PET-OMAD-S (machine-learned potential) predicts that Cs₂Sr₂BiAs in #99 (remark: without LO-TO splitting) has a highest optical phonon frequency at Γ of 141 cm^-1.
MACE-MPA-0 (machine-learned potential) predicts that NiPdAu₂In₈ in #139 (remark: without LO-TO splitting) has a highest optical phonon frequency at Γ of 154 cm^-1.
r2SCAN meta-GGA predicts that delafossite PdCoO₂ in #166 (under biaxial strain of -1.2% in the (0001) plane) (remark: without LO-TO splitting) has a highest optical phonon frequency at Γ of 719 cm^-1. As measured, unstrained PdCoO2 (delafossite, R-3m) has a highest zone-centre phonon of 730 cm⁻¹ (single crystal).
DFT (PBEsol) predicts that CaLaIr2 in Fm-3m (remark: without LO-TO splitting) has a highest optical phonon frequency at Γ of 220 cm^-1.
r2SCAN meta-GGA predicts that MgNiAl₂ in #63 (remark: without LO-TO splitting) has a highest optical phonon frequency at Γ of 348 cm^-1.
DFT (PBEsol) predicts that TiSi₃C₄ in #115 (remark: without LO-TO splitting) has a highest optical phonon frequency at Γ of 852 cm^-1.
DFT (PBEsol) gives NbMoPd in #129 (under biaxial strain of +1% in the (001) plane) (remark: without LO-TO splitting) a highest optical phonon frequency at Γ of 259 cm^-1.
PET-MAD-S 1.6+D3(BJ) (machine-learned potential) gives Rb₂CdF₂Cl₂ in #139 (external pressure of 3 GPa) (remark: without LO-TO splitting) a highest optical phonon frequency at Γ of 400 cm^-1.
SevenNet-0 (machine-learned potential) gives Zr₂RuGe in #11 (constrained to the Zr₂CoGe lattice) (remark: without LO-TO splitting) a highest optical phonon frequency at Γ of 249 cm^-1.
r2SCAN meta-GGA predicts that RbK₂Ag₃Sb₂ in #166 (remark: without LO-TO splitting) has a highest optical phonon frequency at Γ of 200 cm^-1.
DFT (PBEsol) predicts that La₂NiGe₃ in #25 (remark: without LO-TO splitting) has a highest optical phonon frequency at Γ of 285 cm^-1.
PET-OMat-S (machine-learned potential) predicts that ZrW₂C in #194 (remark: without LO-TO splitting) has a highest optical phonon frequency at Γ of 632 cm^-1.